DFT results

SnSTe (P2_1/m, monoclinic) by DFT-HSE06 → computed band gap E_g 0.00 eV
ordered Hg0.2Zn0.8S0.4Se0.6 (R3m, rhombohedral), (10-10) plane strained biaxially by -2.4% by DFT-HSE06 → length of lattice vector a 4.062 angstrom, c-axis length 48.17 angstrom, mass density 5.657 g/cm3, nearest-neighbor distance averaged over all atoms 2.393 angstrom, smallest first-neighbour distance of zinc 2.315 angstrom, longest Zn bond length in the first coordination shell 2.461 angstrom
CaZnCdSeO6 (R3), on the lattice of CaZnCdTeO6 by DFT-r2SCAN (remark: doubtful: a control may not isolate what it is meant to, or may not be quite as described) → optical absorption threshold at 10 per micron 3.159 eV
Sc2Au4Cd3 (P-3m1, trigonal) by SOGGA → volume per atom 18.4 A^3/atom
WMoAs2Br2 (P3m1), -2% biaxial strain in the (0001) plane by evGW0@PBEsol → computed band gap E_g 0.91 eV
InScSe2 (P4/mmm, tetragonal) by PET-OMat-S (machine-learned potential) → K_0 57 GPa
Mo3Ru3AgAl (Pmm2), +1.5% shear strain between [010] and [001] by AM05 → DOS near E_F (about ±0.2 eV) 0.966 states/eV per atom
NiPt2 (Cmmm, orthorhombic) by DFT-r2SCAN → DOS near E_F (about ±0.2 eV) 1.190 states/eV per atom, spin polarisation near the Fermi level -54.85 %, highest spin moment of any atom 0.968 Bohr magnetons
LiYbO2 (I4_1/amd, tetragonal) by DFT-r2SCAN (remark: 4f levels left out) → computed band gap E_g 5.41 eV
La2Ni4CuSi3 (P-4m2, tetragonal), (110) plane strained biaxially by -1.5% by LDA+SOC → DOS near E_F (about ±0.2 eV) 0.689 states/eV per atom
beta-acetonitrile (C2H3N), under uniaxial strain of +4.5% in the [010] direction, other dimensions fixed by rVV10 → strain energy 1.198 meV atom⁻¹, uniaxial normal stress (compression negative) 0.801 GPa
Rh7Ni5 (Pmm2) by DFT-r2SCAN → computed band gap E_g 0.00 eV
ordered Cd0.25Zn0.75O (P-4m2, tetragonal), (001) plane strained biaxially by -0.75% by PBE0 → computed band gap E_g 2.48 eV; vs observed: Cd0.25Zn0.75O (alloy, P63mc): band gap = 2.46 eV (film, near-band-edge luminescence)
HfTa2W8 (C2/m) by DFT (LDA) → DOS near E_F (about ±0.4 eV) 0.519 states/eV per atom
Ti2NbSiGe5 (C2, monoclinic), at 8 GPa by r2SCAN+rVV10 → volume per atom 14.7 A^3/atom
PbTi3O7 (P21/m), -2% uniaxial strain along [100] by GFN1-xTB (tight binding) → strain energy 2.223 meV atom⁻¹, uniaxial normal stress (compression negative) -3.362 GPa